{"compound": "rocksalt ZrN", "space_group": "Fm-3m, #225", "method": "PW91", "volume [Å³/atom]": 12.2, "observed": "volume = 11.99 Å³/atom (diffraction)"}
{"compound": "h-BN", "space_group": "P63/mmc, #194", "system": "-0.75% biaxial strain parallel to (0001)", "method": "r2SCAN", "remark": "doubtful", "hole mass (harmonic mean over directions) [m_e]": 0.971}
{"compound": "Mo2W2SSe7", "space_group": "P3m1, #156", "system": "-1.6% biaxial strain parallel to (0001)", "method": "PBE+D3(BJ)", "strain normal to the (0001) plane [%]": 0.631}
{"compound": "NbWV2O8", "space_group": "Cmm2", "system": "-2.4% biaxial strain in the (100) plane", "method": "PBE", "density of states within about 0.4 eV of the Fermi level [states/eV per atom]": 0.407, "spin polarisation near the Fermi level [%]": 5.77, "largest spin moment on one atom [μB]": 1.147}
{"compound": "GaTiLa2O6", "space_group": "P4/mmm, #123", "system": "at a pressure of 5 GPa", "method": "PBEsol", "largest spin moment on one atom [μB]": 0.310}
{"compound": "In3GaAl3P7", "space_group": "R3m", "method": "GFN1-xTB (tight binding)", "bulk modulus [GPa]": 69}
{"compound": "CuI", "space_group": "P3m1, #156", "method": "PBE+D3(BJ)", "formation energy [eV/atom]": -0.30, "observed": "CuI (F-43m): formation enthalpy = -0.3513 eV/atom (298 K)"}
{"compound": "rocksalt NbC", "method": "optB88-vdW", "volume [Å³/atom]": 11.4, "observed": "volume = 11.16 Å³/atom (diffraction)"}
{"compound": "HfTe2", "space_group": "P-3m1, #164", "system": "+3.6% biaxial strain parallel to (0001)", "method": "r2SCAN", "density of states within about 0.2 eV of the Fermi level [states/eV per atom]": 0.131}
{"compound": "SnAuMgAg", "space_group": "F-43m, #216", "method": "LDA (VWN)", "density of states within about 0.2 eV of the Fermi level [states/eV per atom]": 0.312, "mean Fermi velocity [10⁵ m/s]": 8.938}
{"compound": "Sn2AuCu5", "space_group": "Amm2, #38", "method": "revTPSS", "density of states within about 0.2 eV of the Fermi level [states/eV per atom]": 0.257}
{"compound": "Co5Gd2Si8", "space_group": "P-3m1, #164", "method": "PBE+U", "magnetic moment [μB/atom]": 0.83}
{"compound": "MoSnSe4", "space_group": "P2/m, #10", "method": "LDA", "formation energy [eV/atom]": -0.31}
{"compound": "VNbO4", "space_group": "P21", "method": "PBEsol", "volume [Å³/atom]": 10.8}
{"compound": "Al2ZnO4", "space_group": "I4/mmm, #139", "method": "r2SCAN", "density of states within about 0.2 eV of the Fermi level [states/eV per atom]": 0.082}
{"compound": "CuZrHf", "space_group": "I4mm, #107", "method": "PBE", "density of states within about 0.2 eV of the Fermi level [states/eV per atom]": 0.544, "mean Fermi velocity [10⁵ m/s]": 3.923}
{"compound": "CrCdSe2", "space_group": "R3m, #160", "system": "-2% [11-20] uniaxial strain", "method": "PBEsol", "density of states within about 0.2 eV of the Fermi level [states/eV per atom]": 0.501, "mean Fermi velocity [10⁵ m/s]": 2.994, "spin polarisation near the Fermi level [%]": 100, "largest spin moment on one atom [μB]": 3.576, "energy relative to the unstrained cell [meV/atom]": 0.796, "uniaxial stress, positive in tension [GPa]": -0.549}
{"compound": "NbAg", "space_group": "P4/nmm", "system": "-0.5% biaxial strain in the (001) plane", "method": "r2SCAN", "volume [Å³/atom]": 17.8}
{"compound": "PbAlAu2Li4", "space_group": "R3m, #160", "method": "PET-OMAD-S (machine-learned potential)", "bulk modulus [GPa]": 58}
{"compound": "MoSe2", "system": "ultrathin sheet", "method": "PBEsol", "lattice constant a [Å]": 3.267, "mean distance to the nearest neighbour [Å]": 2.515, "height between the outermost atoms [Å]": 3.329}
{"compound": "GeBi2Se2Te2", "system": "ultrathin sheet", "method": "rVV10", "remark": "doubtful", "ionization potential [eV]": 6.03}
{"compound": "GdLaH6", "space_group": "R-3m, #166", "method": "PBE", "volume [Å³/atom]": 9.9}
{"compound": "In2CuLiSe4", "space_group": "I-4, #82", "system": "-1.5% biaxial strain parallel to (001)", "method": "PBEsol", "lattice constant a [Å]": 5.743, "lattice constant c [Å]": 11.94, "density [g/cm³]": 5.197, "mean distance to the nearest neighbour [Å]": 2.459, "shortest distance from In to its first shell of neighbours [Å]": 2.598, "longest distance from In to its first shell of neighbours [Å]": 2.599}
{"compound": "NiAgNaO2", "space_group": "Cmc21, #36", "method": "PBE+U", "magnetic moment [μB/atom]": 0.00}